Calculated properties

Compound; Space group; Functional; Volume by a learned potential, on a structure that it relaxed and DFT didn't [Å³ per atom]; Formation energy by a learned potential, on a structure that it relaxed and DFT didn't [eV per atom]; Energy above rivals by a learned potential, on a structure that it relaxed and DFT didn't [meV per atom]; experiment
aluminum tungsten nitride (AlWN3); Cc; a learned potential, on a structure that the potential relaxed and DFT didn't; 14.21; -0.490; 353; -
Re3MnRu3B3; P63mc; a learned potential, on a structure that the potential relaxed and DFT didn't; 11.36; -0.139; 111; -
Cu3PdSbSe5; Pc; a learned potential, on a structure that the potential relaxed and DFT didn't; 19.39; -0.222; 65; -
Hf7Ta7O12H10; P-4m2; a learned potential, on a structure that the potential relaxed and DFT didn't; 10.19; -1.994; 80; -
samarium ruthenium aluminum boride (SmRu2AlB); Cmcm; a learned potential, on a structure that the potential relaxed and DFT didn't; 16.23; -0.414; 139; -
BiInSe2; R-3m; a learned potential, on a structure that the potential relaxed and DFT didn't; 27.30; -0.372; 125; -
iron tungsten germanide (Fe2WGe); P6_3/mmc; a learned potential, on a structure that the potential relaxed and DFT didn't; 12.91; 0.139; 207; -
LaYC2; I4/mmm; a learned potential, on a structure that the potential relaxed and DFT didn't; 19.21; -0.111; 253; -
NaBaAlReO6; F-43m; a learned potential, on a structure that the potential relaxed and DFT didn't; 11.37; -2.468; 117; -
iron fluoride (FeF3); P4_132; a learned potential, on a structure that the potential relaxed and DFT didn't; 14.25; -2.473; 125; "FeF3 (D0_12, R-3c): formation enthalpy = -1041.8 kJ/mol (298 K); FeF3 (R-3c): volume = 12.98 Å³/atom (diffraction)"
intermetallic VNiSn; F-43m; a learned potential, on a structure that the potential relaxed and DFT didn't; 16.51; -0.130; 136; -
nickel palladium zinc selenide (Ni4Pd11ZnSe2); P4/mmm; a learned potential, on a structure that the potential relaxed and DFT didn't; 14.41; -0.178; 38; -
Ti8OsCu2Te; C2/m; a learned potential, on a structure that the potential relaxed and DFT didn't; 16.13; -0.262; 49; -
tantalum palladium germanide (TaPd2Ge3); Pmmn; a learned potential, on a structure that the potential relaxed and DFT didn't; 16.36; -0.188; 274; -
BaMnCrV2O9H; P2_1/m; a learned potential, on a structure that the potential relaxed and DFT didn't; 12.90; -2.434; 28; -
Sc4FeSi; I422; a learned potential, on a structure that the potential relaxed and DFT didn't; 19.63; -0.317; 83; -
indium fluoride (InF); P4/nmm; a learned potential, on a structure that the potential relaxed and DFT didn't; 20.09; -1.750; 82; -
magnesium palladium phosphide (Mg3Pd14P12); P2/c; a learned potential, on a structure that the potential relaxed and DFT didn't; 16.02; -0.527; 58; -
lithium cobalt nickel hydride (Li3Co2Ni2H4); P4/nmm; a learned potential, on a structure that the potential relaxed and DFT didn't; 8.09; -0.220; 68; -
intermetallic LaCo2Tl; Pmma; a learned potential, on a structure that the potential relaxed and DFT didn't; 19.72; -0.185; 94; -
Li4SbBr; I4_1/amd; a learned potential, on a structure that the potential relaxed and DFT didn't; 22.06; -0.992; 98; -
Pb2CuTiO5; I4mm; a learned potential, on a structure that the potential relaxed and DFT didn't; 14.91; -1.713; 79; -
Fe2PdAl3; P4/mmm; a learned potential, on a structure that the potential relaxed and DFT didn't; 12.42; -0.495; 11; -
SrHg2Te2O7; C2; a learned potential, on a structure that the potential relaxed and DFT didn't; 19.27; -1.276; 131; -